First-principles data

AgInS2 in P3m1 was studied in PBEsol, where its formation energy per atom equals -0.34 eV atom⁻¹.

NaTaO₃ in R-3 was studied in PW91, where its formation energy per atom equals -2.68 eV atom⁻¹. When NaTaO3 (orthorhombic perovskite, Pnma) is measured, the formation enthalpy is -1378 kJ/mol (powder, 298 K, oxide melt solution calorimetry with thermochemical cycle).